Computed values

1. CaMoO4 (calcium molybdate) (#88), tantalum incorporated on the molybdenum sublattice, x_Ta = 10%: LDA a-axis length 5.140 Å, lattice parameter c 11.02 Å, ⟨d_NN⟩ (dopant site, 4-fold coordination) 1.861 Å, lattice volume change on a per-atom basis -0.162 %
2. GaAl2N3 (0 1 0) surface (#44), 18.7 Å thick film: GGA-PBEsol E_surf 2.43 J/m^2
3. HfSnO4 (#11), neutral oxygen vacancy defect (next to 3 Sn), 24-atom supercell, elemental reference states: LDA formation energy 4.00 eV
4. Co3Pd (Imm2), (100) surface, 5.1 Å film: GGA-PBEsol E_surf 2.50 J/m^2
5. W4SSe7 (#156), molybdenum incorporated on the tungsten sublattice (site 3 of 4), 1 of 12 replaced: PBE+D3(BJ) ΔE_sub -0.30 eV
6. chalcopyrite copper indium diselenide (1 1 0) surface (#122), 8.2 Å thick film: HSE06 IP 5.69 eV [observed: CuInSe2 (I-42d): ionisation energy 5.65 eV (single crystal, (011) face, photoelectron spectroscopy)]
7. Ga2Al3P2As3 (#44): HSEsol theoretical E_g (direct) 2.044 eV
8. Ga4AlAs5 (#82): GGA-PBEsol frequency of the lowest Γ-point optical mode (negative values denote imaginary frequencies) 85.56 1/cm
9. SrHfCO (#160): MACE-MPA-0 (machine-learned potential) volume 14.8 A^3/atom
10. A-type lutetium oxide (#164): vdW-DF-C09 volume 12.6 A^3/atom [observed: Lu2O3 (I213): volume 13.94 Å³/atom (diffraction)]
11. beta-TaNO, silicon incorporated on the nitrogen sublattice, 1 of 8 replaced: GGA-PBE a-axis length 5.165 Å, lattice parameter b 5.104 Å, lattice parameter c 5.236 Å, ⟨d_NN⟩ (dopant site, 4-fold coordination) 1.951 Å, lattice volume change on a per-atom basis 2.969 %
12. ZrCr2N3 (#69), neutral nitrogen vacancy defect (next to 5 Cr and 1 Zr), 24-atom supercell, elemental reference states: PET-OMat-S (machine-learned potential) formation energy 1.52 eV
13. antifluorite potassium sulfide (1 1 1) surface, 8.3 Å thick film: vdW-DF-cx theoretical E_g (direct) 2.662 eV
14. B1 hafnium carbide, chlorine incorporated on the carbon sublattice, 1 of 16 replaced: GGA-PBE ΔE_sub 0.79 eV
15. Ag6Pb6Au2BiSb (#38): PET-OMat-S (machine-learned potential) formation energy from the elements 0.06 eV atom⁻¹
16. Sb2S3 (antimony trisulfide) (#12), 2D form, 2-layer stack: GGA-PBE theoretical bandgap energy 1.01 eV [observed: bulk Sb2S3 (orthorhombic, Pnma): band gap 1.7 eV (300 K)]
17. TiSnS4 (#10): PBE+D3(BJ) volume 20.4 A^3/atom
18. schiavinatoite (BNbO4), (1 1 0) face, 8.7 Å thick film: GGA-PBE theoretical E_g (direct) 2.837 eV
19. HfSiZrTiO8 (#25): MACE-MPA-0 (machine-learned potential) volume 18.0 A^3/atom
20. BaPdF4 (#140), neutral hydrogen interstitial, 24-atom simulation cell: HSE06@PBE theoretical E_gap (HOMO-LUMO) 2.507 eV, net spin magnetic moment per cell 1 μ_B, largest atomic spin magnetic moment 0.823 μ_B
21. LiH (Fm-3m): r2SCAN+D3(BJ)-ATM static relative permittivity 12.8 [observed: static permittivity 12.9 (298 K, 7Li isotope)]
22. Al3Ni2 (10-11) surface (#166), 9.5 Å thick film: EAM (force field) E_surf 1.55 J/m^2
23. CdZnTe2 (#156): GGA-PBEsol a-axis length 4.423 Å, lattice parameter c 7.321 Å
24. ZnSe (zinc selenide), neutral zinc vacancy defect, 32-atom simulation cell: GGA-PBE (remark: doubtful: the moment doesn't fit the electron count, so bands are partly filled on this k-mesh) net spin magnetic moment per cell 0.871 μ_B, largest atomic spin magnetic moment 0.083 μ_B
25. KVSe2 (C2/c): GGA-PBEsol a-axis length 7.114 Å, lattice parameter b 11.78 Å, lattice parameter c 5.658 Å, density 3.797 g/cm^3, mean NN distance 2.614 Å, lattice angle β of the conventional cell 113.8 degrees
26. Cs2Au2Br3Cl3 (1 1 0) surface (#42), 12.0 Å thick film: vdW-DF2 (remark: doubtful: the k-mesh, or the interpolation on it, may be too coarse) IP 6.63 eV
27. ZrSiC2 (#156), gallium incorporated on the silicon sublattice (site 2 of 2), 1 of 8 replaced: r²SCAN a-axis length 3.336 Å, lattice parameter c 11.24 Å, ⟨d_NN⟩ (dopant site, 4-fold coordination) 2.109 Å, lattice volume change on a per-atom basis 1.448 %
28. scheelite-type zirconium germanate, neutral germanium on the zirconium site, 24-atom simulation cell: HSE06@PBE theoretical largest spacing between adjacent energy levels near the Fermi level 3.530 eV, theoretical E_gap (HOMO-LUMO) 3.530 eV
29. TaVSe8 (P422): r²SCAN D(E) averaged from about 0.4 eV below to about 0.4 eV above E_F 0.282 states/eV per atom
30. MgZnW2O8 (P2): r²SCAN theoretical largest spacing between adjacent energy levels near the Fermi level 3.575 eV, theoretical E_gap (HOMO-LUMO) 3.575 eV
31. Ti3WSi8 (C2): r2SCAN+D3(BJ) D(E) averaged from about 0.4 eV below to about 0.4 eV above E_F 0.376 states/eV per atom
32. In3AsSb2 (#44): r²SCAN volume 32.9 A^3/atom